{"formula": "iron arsenide sulfide", "sg": "P2₁/c", "xc": "r2SCAN", "remark": "without LO-TO splitting", "highest phonon wavenumber at q = 0 (without LO–TO splitting) [cm-1]": 452}
{"formula": "lapieite (CuNiSbS₃)", "xc": "r2SCAN", "remark": "without LO-TO splitting", "highest phonon wavenumber at q = 0 (without LO–TO splitting) [cm-1]": 362}
{"formula": "AgCu₃O₄", "sg": "P4₂/m", "xc": "r2SCAN", "remark": "without LO-TO splitting", "highest phonon wavenumber at q = 0 (without LO–TO splitting) [cm-1]": 625}
{"formula": "Ca₄NiO₆", "sg": "R3̄c", "xc": "r2SCAN+U", "remark": "without LO-TO splitting", "highest phonon wavenumber at q = 0 (without LO–TO splitting) [cm-1]": 579}
{"formula": "AgPtRhO₄", "sg": "Imma", "xc": "r2SCAN", "remark": "without LO-TO splitting", "highest phonon wavenumber at q = 0 (without LO–TO splitting) [cm-1]": 625}
{"formula": "CaSbO3", "sg": "R3", "xc": "r2SCAN", "remark": "has imaginary modes; without LO-TO splitting", "highest phonon wavenumber at q = 0 (without LO–TO splitting) [cm-1]": 696}
{"formula": "Er(OH)₂Cl", "sg": "P2₁/m", "xc": "r2SCAN+rVV10", "remark": "without LO-TO splitting", "highest phonon wavenumber at q = 0 (without LO–TO splitting) [cm-1]": 3695}
{"formula": "Ba3MgGe2O8", "sg": "P-3m1", "xc": "r2SCAN", "remark": "has imaginary modes; without LO-TO splitting", "highest phonon wavenumber at q = 0 (without LO–TO splitting) [cm-1]": 822}
{"formula": "CsMo₂O₂(PO₄)(P₂O₇)", "sg": "P2/c", "xc": "r2SCAN+U", "remark": "without LO-TO splitting", "highest phonon wavenumber at q = 0 (without LO–TO splitting) [cm-1]": 1221}
{"formula": "YGG", "sg": "Ia3̄d", "xc": "r2SCAN", "remark": "without LO-TO splitting", "highest phonon wavenumber at q = 0 (without LO–TO splitting) [cm-1]": 750}
{"formula": "B2 VRu", "xc": "r2SCAN", "remark": "without LO-TO splitting", "highest phonon wavenumber at q = 0 (without LO–TO splitting) [cm-1]": 151}
{"formula": "pyrochlore Sn₂Ta₂O₇", "xc": "r2SCAN", "remark": "has imaginary modes; without LO-TO splitting", "highest phonon wavenumber at q = 0 (without LO–TO splitting) [cm-1]": 863}
{"formula": "WMo", "sg": "Cmmm", "xc": "r2SCAN", "remark": "without LO-TO splitting", "highest phonon wavenumber at q = 0 (without LO–TO splitting) [cm-1]": 252}
{"formula": "La6Al2SiS14", "sg": "P3", "xc": "r2SCAN", "remark": "without LO-TO splitting", "highest phonon wavenumber at q = 0 (without LO–TO splitting) [cm-1]": 543}
{"formula": "YIrSn", "sg": "Pnma", "xc": "r2SCAN", "remark": "without LO-TO splitting", "highest phonon wavenumber at q = 0 (without LO–TO splitting) [cm-1]": 196}
{"formula": "Na₂La₂Ti₃O₁₀", "sg": "I4/mmm", "xc": "r2SCAN", "remark": "without LO-TO splitting", "highest phonon wavenumber at q = 0 (without LO–TO splitting) [cm-1]": 914, "observed": "highest zone-centre phonon 902 cm⁻¹ (powder, Raman spectroscopy)"}